First-principles data

fergusonite LaNbO$_4$ (space group C2/c) by SevenNet-l3i5 (machine-learned potential) (remark: doubtful) → volume 14.5 Å³ per atom [measured: volume 13.85 Å³/atom (diffraction)]
Zn6SnO8 (space group Fm-3m) by AM05 → volume 10.7 Å³ per atom
VPd2NiGe2 (space group P21/m) by DFT (r2SCAN) → volume 14.1 Å³ per atom
Ag$_2$AuVSe$_4$ (space group P$\bar{4}$2m) by SevenNet-l3i5 (machine-learned potential) → volume 30.9 Å³ per atom
V$_3$Ir$_2$ (space group Fmmm) by DFT (PBEsol) → volume 13.3 Å³ per atom
Co$_2$Ni$_5$Ir (space group I4/mmm) by DFT (PBEsol) → volume 11.0 Å³ per atom
ordered In$_{0.25}$Ga$_{0.75}$Te$_{0.25}$Se$_{0.75}$ (space group Cm) by r2SCAN+D4 → volume 27.7 Å³ per atom
Zr3TiS8 (space group R-3m) by r2SCAN+rVV10 → volume 22.6 Å³ per atom
ordered CdPbP$_{0.5}$As$_{1.5}$ (space group C2) by DFT (PBEsol) → volume 28.7 Å³ per atom
ordered In$_{0.25}$Al$_{0.75}$P$_{0.5}$Sb$_{0.5}$ (space group Cm) by DFT (PBEsol) → volume 25.9 Å³ per atom
VNi$_5$P (space group P4/mmm) by DFT (LDA) → volume 10.8 Å³ per atom
Ca2ScPd3 (space group P4/mmm) by DFT (r2SCAN) → volume 20.3 Å³ per atom
Sr$_2$VInAl$_2$S$_8$ (space group P$\bar{4}$2m) by DFT (PBEsol) → volume 23.8 Å³ per atom
Ba$_3$Fe$_2$ZnO$_9$ (space group P$\bar{3}$m1) by DFT (r2SCAN) → volume 12.4 Å³ per atom
MgZrNi$_2$ (space group Amm2) by SevenNet-0 (machine-learned potential) → volume 16.2 Å³ per atom
CdSnAsSb (space group Cc) by SG4 → volume 30.9 Å³ per atom